## MgZnPbSnTe4 in P2/m
r²SCAN results
atomic volume: 29.2 Å3/atom

## HfRh2Cu intermetallic in Fm-3m
SevenNet-l3i5 (machine-learned potential) results
atomic volume: 15.1 Å3/atom

## TiRhAs in F-43m
MS2 results
atomic volume: 16.7 Å3/atom
expt.: TiRhAs (Pnma): volume = 14.88 Å³/atom (diffraction)

## YScGaN3 in P3m1, +1.5% uniaxial strain along [1-100]
r²SCAN results
atomic volume: 11.9 Å3/atom

## Ti3Pt in Pm-3n, +1% biaxial strain in the (111) plane
LDA results
atomic volume: 15.2 Å3/atom
expt.: unstrained Ti3Pt (Pm-3n): volume = 15.91 Å³/atom (diffraction)

## barium magnesium platinum germanide (BaMgPtGe2) in I-4m2
HSE results
atomic volume: 22.0 Å3/atom

## calcium zinc oxide (CaZn2O3) in P31m
GGA-PBEsol results
atomic volume: 13.4 Å3/atom

## Ca2Co2Ge2C in C2/m
PET-OMat-S (machine-learned potential) results
atomic volume: 16.8 Å3/atom